PET-MAD-S 1.6 (machine-learned potential) run on Zn4Te2SSe in Cm finished: softest optical mode frequency at q = 0 (negative if unstable) = 48.44 cm-1
EAM (force field) run on Pt5Ni4Co in P4/mmm finished: single-crystal elastic constant C44 = 88.82 GPa, isotropic Poisson ratio (VRH) = 0.377, isotropic aggregate VP = 4.221 km s⁻¹, polycrystalline transverse sound velocity = 1.878 km s⁻¹, Debye characteristic temperature from elastic data = 270.7 K
r²SCAN run on brookite titania in Pbca, -0.75% [100] uniaxial strain finished: lattice parameter along the a axis = 5.111 Å, b-axis length = 9.225 Å, length of lattice vector c = 5.469 Å, volumetric mass density = 4.114 g cm⁻³, mean nearest-neighbour (NN) spacing = 1.887 Å, distance from oxygen to the closest atom in its first coordination shell = 1.870 Å [measured: TiO2 (Pbca): a = 5.145, b = 9.184, c = 5.447 Å (diffraction, on the paper's own axes); unstrained TiO2 (brookite, Pbca): density = 4.123 g/cm³ (298 K, X-ray cell volume)]
r²SCAN run on Ti2Co3NiAl10 in Amm2, +1.6% [010] uniaxial strain finished: lattice parameter along the a axis = 5.489 Å, b-axis length = 5.582 Å, length of lattice vector c = 14.27 Å, volumetric mass density = 4.566 g cm⁻³, mean nearest-neighbour (NN) spacing = 2.476 Å, distance from aluminum to the closest atom in its first coordination shell = 2.384 Å
Stillinger-Weber (force field) run on HgZn3Se3Te in R3m finished: V/N = 25.4 Å³/atom
r2SCAN+D3(BJ) run on Nb2CSe2 in P-3m1 finished: ΔEf = -0.93 eV atom⁻¹
MACE-MPA-0 (machine-learned potential) run on Sr2GaNbO6 in I4/m (remark: without LO-TO splitting) finished: highest phonon wavenumber at q = 0 (without LO–TO splitting) = 762 cm-1
PET-OMat-S+D3(BJ) (machine-learned potential) run on trippkeite (copper(II) metaarsenite), -0.75% (110) biaxial strain finished: energy relative to the unstrained structure = 0.519 meV/atom, average in-plane stress (tensile positive) = -0.764 GPa
PET-OMat-S (machine-learned potential) run on Mg5TaO6 in C2/m finished: G_VRH = 29.09 GPa, VRH-averaged elastic modulus E = 81.59 GPa, isotropic Poisson ratio (VRH) = 0.402, isotropic aggregate VP = 5.762 km s⁻¹, polycrystalline transverse sound velocity = 2.329 km s⁻¹, Debye characteristic temperature from elastic data = 361.1 K
GGA-PBEsol run on CaAgSb in Pnma, +1% biaxial strain in the (001) plane finished: energy relative to the unstrained structure = 1.159 meV/atom, average in-plane stress (tensile positive) = 0.860 GPa
GGA-PBEsol run on SrCa2Cu9 in R-3m, -2% biaxial strain in the (0001) plane finished: V/N = 15.7 Å³/atom
r2SCAN+D3(BJ) run on HfZrSn2Se8 in P-1 finished: calculated band-gap energy = 0.00 eV
PBE0 run on Ag2HgGeS2Te2 in Aem2 finished: calculated minimum direct band gap = 1.683 eV, median energy of optical excitations = 5.199 eV
MS1 run on TiMnIrPd in P42/mmc finished: magnetic moment per atom = 0.96 Bohr magnetons per atom
r2SCAN+rVV10 run on Zr2FeGaC in P4/mmm (remark: not the ground state) finished: magnetic moment per atom = 0.48 Bohr magnetons per atom
r²SCAN run on RbPtO6I in P312 finished: lattice parameter along the a axis = 5.193 Å, length of lattice vector c = 6.393 Å, volumetric mass density = 5.600 g cm⁻³, mean nearest-neighbour (NN) spacing = 2.026 Å
DFT-LDA run on InAlS2 in Ima2 (remark: doubtful: it includes the strain energy of another functional's geometry) finished: energy relative to the I4/mcm phase = 74.72 meV/atom
r²SCAN run on AlVO3 in C2/m, collinear up-up-down state finished: maximum site-projected spin moment = 1.780 Bohr magnetons, ΔE vs. the state converged from a ferromagnetic initial guess = -7.428 meV per V atom
GGA-PBEsol run on Sc3Mn2IrSnGe2 in Amm2 finished: lattice parameter along the a axis = 4.095 Å, b-axis length = 11.40 Å, length of lattice vector c = 6.546 Å, volumetric mass density = 7.618 g cm⁻³, mean nearest-neighbour (NN) spacing = 2.625 Å, distance from iridium to the closest atom in its first coordination shell = 2.558 Å
PET-MAD-S 1.6+D3(BJ) (machine-learned potential) run on C6H5IN2 in P-1 finished: softest optical mode frequency at q = 0 (negative if unstable) = 53.77 cm-1
PET-OMat-S (machine-learned potential) run on NiCuAl2 in Imm2, +2% biaxial strain in the (001) plane finished: V/N = 13.3 Å³/atom
HSE06+D3(BJ) run on C5H6N2S4 in P-1, at 6 GPa finished: calculated band-gap energy = 0.69 eV
r2SCAN+D3(BJ) run on phosphorus in Pa-3 finished: median energy of optical excitations = 3.979 eV
rev-vdW-DF2 run on MgSn5O6 in P4mm, -1% biaxial strain in the (001) plane finished: effective mass of electrons = 0.40 m_0
PET-OMat-S (machine-learned potential) run on HfTaGe in I4/mmm finished: single-crystal elastic constant C44 = 68.92 GPa, isotropic Poisson ratio (VRH) = 0.300
MS-B86bl run on Hf3Zr3PtSb2 in P-62m, +2% biaxial strain in (0001), no Poisson relaxation finished: calculated band-gap energy = 0.00 eV
PET-MAD-S 1.6+D3(BJ) (machine-learned potential) run on 3R-Lu2CCl2, at a pressure of 3 GPa finished: V/N = 18.7 Å³/atom
B3PW91 run on α-cristobalite GeO2 in P41212, -2.4% uniaxial strain along [110], other dimensions held finished: calculated band-gap energy = 5.57 eV [measured: unstrained GeO2 (rutile, P42/mnm): band gap = 4.6 eV]
r2SCAN+D3(BJ) run on GeP in P-3m1 (remark: doubtful: it relaxed to a cell whose proportions differ from the given one's by over 8%) finished: calculated band-gap energy = 0.00 eV [measured: GeP (C2/m): band gap = 0.9 eV]
HSE run on TlTaF6 in R-3m finished: ΔEf = -3.06 eV atom⁻¹
r2SCAN+D3(BJ) run on Sn2H6Cl5SeTa in Cmc21 finished: V/N = 21.8 Å³/atom
GGA-PBEsol run on cobalt sesquioxide in Ia-3 finished: isotropic Poisson ratio (VRH) = 0.296, isotropic aggregate VP = 8.129 km s⁻¹, polycrystalline transverse sound velocity = 4.374 km s⁻¹, Debye characteristic temperature from elastic data = 709.6 K